Computed values

LDA predicts that Al5InAs3Sb3 in P3m1 has an average volume per atom of 26.2 Å3/atom.

MACE-MPA-0 (machine-learned potential) gives BiSbIn2O6 in Pmn21 an average volume per atom of 14.1 Å3/atom.

r²SCAN+D3(BJ) predicts that sodium potassium silver oxide (NaK2AgO2) in I4/mmm has an average volume per atom of 20.7 Å3/atom.

r2SCAN predicts that MgHgZnSe3 in P3m1 (-2% biaxial strain in the (11-20) plane) has an average volume per atom of 25.6 Å3/atom.

PET-MAD-S 1.6 (machine-learned potential) gives silver zinc indium sulfide (AgZn2InS4) in I-42m an average volume per atom of 21.9 Å3/atom.

PET-OMat-S (machine-learned potential) predicts that strontium lead selenide (SrPbSe2) in R-3m has an average volume per atom of 30.9 Å3/atom.

SevenNet-0 (machine-learned potential) gives calcium gold aluminum sulfide (CaAu2AlS4) in I-42m an average volume per atom of 20.7 Å3/atom.

MACE-MPA-0 (machine-learned potential) predicts that epsilon1-copper germanide in Pmmn has an average volume per atom of 12.9 Å3/atom.

PBEsol gives zinc(II) oxide (ZnO) in P63mc an average volume per atom of 11.8 Å3/atom.

MACE-MPA-0 (machine-learned potential) predicts that copper silver oxide (Cu5AgO2) in Cm has an average volume per atom of 12.4 Å3/atom.

LAK predicts that the Hf-Pd-Cu compound Hf4PdCu in P4/mmm has an average volume per atom of 19.7 Å3/atom.

PBEsol+D3(BJ) gives barium magnesium selenide (BaMgSe2) in Cm an average volume per atom of 25.6 Å3/atom.

PET-MAD-S 1.6 (machine-learned potential) predicts that scandium sesquisulfide (Sc2S3) in Fddd has an average volume per atom of 21.4 Å3/atom.

PBEsol gives the Y-Zn-Co compound YZn3Co2 in Cmmm an average volume per atom of 14.7 Å3/atom.

HSE06+D3 gives SiH3I in Pmn21 (at 4.5 GPa) an average volume per atom of 14.6 Å3/atom. Experiment gives SiH3I (P21/c) at ambient pressure a volume of 19.59 Å³/atom (diffraction).

PBEsol gives gallium bismuth selenide (GaBiSe4) in Cmmm an average volume per atom of 26.8 Å3/atom.